## MoTa2Ti6(0001) (space group No. 147), thickness t = 11.2 Å
HISS results
remark: doubtful: the cells may differ in a second way, such as a distortion that only some of them made, so their differences needn't come from the stated change
mean density of states in a window of roughly ±0.2 eV centred on E_F: 0.914 states/eV per atom

## rhombohedral potassium metaniobate (space group No. 160), Ta substituting for K, 1-in-7 replacement
hybrid DFT (HSE06) results
remark: doubtful: the moment doesn't fit the electron count, so bands are partly filled on this k-mesh
calculated maximum gap around the Fermi energy: 2.150 eV
calculated energy of the lowest unoccupied state relative to the highest occupied state: 0.000 eV
net μ_spin per cell: 1.25 μ_B
maximum local spin moment: 0.361 μ_B

## heazlewoodite (trinickel disulphide), (0001) slab, thickness t = 7.0 Å
r2SCAN+rVV10 results
calculated energy band gap: 0.00 eV
observed: bulk Ni3S2 (R32): band gap = 0 eV (a metal, no gap)

## Cs2KRbIn4O4 (space group P1)
r2SCAN+D4 results
remark: doubtful: it includes the strain energy of another functional's geometry
energy of mixing ΔE_mix (reference states: CsRbIn2O2 and CsKIn2O2, both in space group Cm): 0.854 meV/atom

## Ga7P2As5 (space group No. 119), Bi substituting for As (site 3 of 3), 1-in-10 replacement
HISS results
calculated maximum gap around the Fermi energy: 1.661 eV
calculated energy of the lowest unoccupied state relative to the highest occupied state: 1.661 eV

## HfZrRuRh (space group F-43m), neutral Zr-on-Hf antisite, 32-atom cell
vdW-DF3-opt2 results
mean density of states in a window of roughly ±0.4 eV centred on E_F: 0.773 states/eV per atom

## Ir2ZnGa (space group Fm-3m), Si substituting for Ga, 1 in 8
DFT (PBEsol) results
substitutional energy: -0.89 eV

## V6RhPd (space group Pm-3), neutral C interstitial, 32-atom cell
DFT (r2SCAN) results
mean density of states in a window of roughly ±0.4 eV centred on E_F: 1.044 states/eV per atom

## tricalcium dinitride(10-11) (space group No. 164), thickness t = 8.9 Å
TASK results
VBM depth below vacuum: 1.86 eV

## CoFe11 (space group No. 187), Ga substituting for Fe (site 1 of 6), 2.27% Ga substitution
DFT (r2SCAN) results
mean density of states in a window of roughly ±0.4 eV centred on E_F: 1.015 states/eV per atom
spin polarization near the Fermi level: -68.40 %
net μ_spin per cell: 115.4 μ_B
maximum local spin moment: 2.614 μ_B

## AgAu8(110) (space group No. 139), thickness t = 18.3 Å
r2SCAN+SOC results
remark: doubtful: it includes the strain energy of another functional's geometry
surface energy per unit area: 1.05 J/m2

## YSc3GeBiTe2 (space group No. 6)
DFT (r2SCAN) results
V/N: 26.0 Å³ per atom

## L12 Rh3V, Sn substituting for vanadium, 1-in-8 replacement
hybrid DFT (HSE06) results
mean density of states in a window of roughly ±0.4 eV centred on E_F: 0.422 states/eV per atom

## GdNi4In (space group F-43m)
r2SCAN-L results
magnetic moment per atom: 1.17 μB per atom
observed: saturation moment per atom = 1.15 μB (powder, 2 K, SQUID magnetometry)

## SmLa3N4 (space group No. 221)
DFT (PBEsol) results
mean density of states in a window of roughly ±0.4 eV centred on E_F: 1.282 states/eV per atom
spin polarization near the Fermi level: 81.12 %
maximum local spin moment: 5.167 μ_B

## Sn5AuP4 (space group No. 139)
DFT (PBEsol) results
mean density of states in a window of roughly ±0.2 eV centred on E_F: 0.392 states/eV per atom

## Se2S (space group No. 4), As substituting for Se (site 2 of 2), 1-in-24 replacement
r2SCAN+D3(BJ) results
substitutional energy: 0.57 eV

## α-IrV(100) (space group No. 65), thickness t = 5.8 Å
r2SCAN+SOC results
vacuum work function: 4.63 eV

## Al3Sc2N5 (space group No. 44)
hybrid DFT (HSE06) results
calculated maximum gap around the Fermi energy: 3.904 eV
calculated energy of the lowest unoccupied state relative to the highest occupied state: 3.904 eV

## W2SiN (space group No. 3)
DFT (PBEsol) results
θ_D from elastic constants: 374.5 K

## cuprous nitrate (space group No. 167)
MS1 results
photon energy at which the absorption coefficient reaches 10 μm⁻¹: 0.805 eV
R at 589 nm: 54.54 %
real refractive index (589 nm): 1.295
589 nm extinction coefficient: 2.476
real refractive index (193 nm): 1.471
193 nm extinction coefficient: 0.782

## In2Ir (space group No. 140)
DFT (r2SCAN) results
V/N: 20.1 Å³ per atom

## potassium tetraiodoaurate(III) (space group No. 14), (001) slab, thickness t = 6.8 Å
DFT (r2SCAN) results
VBM depth below vacuum: 5.78 eV

## SnPd2Ti, (110) thin film, with a thickness of about 9 Å
DFT (r2SCAN) results
mean density of states in a window of roughly ±0.2 eV centred on E_F: 0.824 states/eV per atom